Computed values

Task: estimate the mBEEF result for hexagonal Hf₅Si₃ (P6₃/mcm, hexagonal).
Answer: volume 17.9 Å³ per atom

Q: What does r2SCAN meta-GGA give for tetragonal PdPtSi (P4/nmm, tetragonal)?
A: The volume is 15.4 Å³ per atom.

Q: What does GFN1-xTB (tight binding) give for monoclinic Ga₂PAs (Cm, monoclinic) ((010)-plane biaxial strain: +3%)?
A: The volume is 24.2 Å³ per atom.

Q: What does r2SCAN+rVV10 give for rhombohedral PbAs₂S₄ (R3̄m, rhombohedral)?
A: The volume is 21.8 Å³ per atom.
When PbAs2S4 (Pnma) is measured, the volume is 23.16 Å³/atom (diffraction).

Task: estimate the GGA-PBEsol result for tetragonal Cr₂B (uniaxial strain ε = -1% along [001]).
Answer: volume 9.1 Å³ per atom
As measured, unstrained Cr2B (I4/mcm) has a volume of 9.67 Å³/atom (diffraction).

Q: What does GGA-PBEsol give for antifluorite Mg₂Ge (uniaxial strain ε = +2% along [001])?
A: The volume is 21.7 Å³ per atom.

Q: What does r2SCAN meta-GGA give for rhombohedral CsLaS₂ (R3̄m, rhombohedral) ((112̄0)-plane biaxial strain: +0.8%)?
A: The volume is 33.2 Å³ per atom.

Q: What does r2SCAN meta-GGA give for tetragonal CaCrMnP₂ (I4̄m2, tetragonal) (remark: doubtful: it relaxed to a cell whose proportions differ from the given one's by over 8%)?
A: The volume is 16.6 Å³ per atom.

Task: estimate the vdW-DF-cx result for triclinic C₆H₁₂O₆Re₂S₂ (P1̄, triclinic).
Answer: volume 11.1 Å³ per atom
In experiments on C6H12O6Re2S2 (P-1), the volume is 11.32 Å³/atom (173 K, diffraction).

Task: estimate the r2SCAN meta-GGA result for monoclinic Cs₂InSb (P2₁/m, monoclinic) (uniaxial strain ε = +0.5% along [010]).
Answer: volume 49.8 Å³ per atom

Q: What does EAM (force field) give for TaCo (Pm-3m) (remark: not the ground state)?
A: The volume is 14.1 Å³ per atom.

Q: What does EAM (force field) give for monoclinic Co₂NiCu₂ (C2/m, monoclinic) (uniaxial strain ε = -1% along [010])?
A: The volume is 11.3 Å³ per atom.

Q: What does HSE06 hybrid DFT give for Ba2BiBr (R-3m) (-2% biaxial strain in the (0001) plane)?
A: The volume is 43.1 Å³ per atom.

Task: estimate the DFT-LDA result for BaTiIrGa (F-43m).
Answer: volume 18.5 Å³ per atom

Task: estimate the r2SCAN+D3(BJ) result for triclinic C₉H₉NO₂ (P1̄, triclinic) ((001)-plane biaxial strain: -2.4%).
Answer: volume 8.5 Å³ per atom
In the lab, unstrained C9H9NO2 (P-1) shows a volume of 9.20 Å³/atom (150 K, diffraction).

Task: estimate the GGA-PBEsol result for orthorhombic MnFe₂CoNi (Fmm2, orthorhombic) (uniaxial strain ε = -1% along [010]).
Answer: volume 10.7 Å³ per atom

Task: estimate the SevenNet-0 (machine-learned potential) result for monoclinic Ba₃Cu₆SiGe₂ (C2/m, monoclinic) ((001)-plane biaxial strain: +0.75%).
Answer: volume 22.3 Å³ per atom

Q: What does rVV10 give for tetragonal CS₂ (P4₂/mnm, tetragonal) (1 GPa)?
A: The volume is 23.3 Å³ per atom.

Task: estimate the r2SCAN+D3(BJ) result for triclinic C₈H₈N₁₈O₈ (P1̄, triclinic) ((001)-plane biaxial strain: +1%).
Answer: volume 10.1 Å³ per atom
As measured, unstrained C8H8N18O8 (P-1) has a volume of 10.31 Å³/atom (85 K, diffraction).

Q: What does r2SCAN meta-GGA give for CaAuAs (P-6m2) (-2.4% uniaxial strain along [1-100])?
A: The volume is 22.6 Å³ per atom.

Q: What does PET-OMAD-S (machine-learned potential) give for orthorhombic CdHg₃MgSe₅ (Imm2, orthorhombic) (4.5 GPa)?
A: The volume is 26.0 Å³ per atom.

Q: What does DFT-LDA give for LaHg2Tl (Fm-3m)?
A: The volume is 25.0 Å³ per atom.

Q: What does r2SCAN meta-GGA give for Ti3TaTl2C2 (P3m1) (at 4.5 GPa)?
A: The volume is 14.9 Å³ per atom.

Q: What does SevenNet-l3i5 (machine-learned potential) give for tetragonal IrRu₈ (I4/mmm, tetragonal)?
A: The volume is 14.0 Å³ per atom.

Task: estimate the PET-OMAD-S (machine-learned potential) result for hexagonal TiS (P6̄m2, hexagonal) (16 GPa).
Answer: volume 13.0 Å³ per atom
In experiments on TiS (R-3m) at ambient pressure, the volume is 14.86 Å³/atom (diffraction).

Task: estimate the N12 result for monoclinic La₂C₂As₄ClF (Pm, monoclinic).
Answer: volume 24.6 Å³ per atom

Q: What does SevenNet-0 (machine-learned potential) give for orthorhombic Ga₂AsSb (Amm2, orthorhombic)?
A: The volume is 26.7 Å³ per atom.

Task: estimate the PET-OMat-S+D3(BJ) (machine-learned potential) result for rhombohedral ZnCdSe₂ (R3m, rhombohedral).
Answer: volume 25.6 Å³ per atom

Q: What does r2SCAN meta-GGA give for orthorhombic Sr₃C (Cmme, orthorhombic) (2 GPa)?
A: The volume is 32.7 Å³ per atom.

Q: What does BEEF-vdW give for orthorhombic CrTe₅ (Cmcm, orthorhombic)?
A: The volume is 33.6 Å³ per atom.

Task: estimate the PET-OMat-S (machine-learned potential) result for InAlSbAs (R3m).
Answer: volume 29.9 Å³ per atom

Task: estimate the MACE-MPA-0 (machine-learned potential) result for monoclinic Tl₂H₄AsPO₈ (C2, monoclinic).
Answer: volume 14.8 Å³ per atom